Calculated properties

ordered Sn₀.₅Si₀.₅O₂ (space group Pnc2) / LAK (remark: doubtful: it relaxed to a cell whose proportions differ from the given one's by over 8%) / volume: 10.4 Å³ per atom
C1 Hf1 Si1 Ta1 (space group R3m) / r²SCAN / volume: 14.7 Å³ per atom
Ta2O4S (space group C2/m) / GGA-PBEsol / volume: 20.8 Å³ per atom
wurtzite CuCl (space group P63mc), -1% biaxial strain in the (0001) plane / GGA-PBE / volume: 20.0 Å³ per atom [measured: unstrained CuCl (P63mc): volume 21.25 Å³/atom (diffraction)]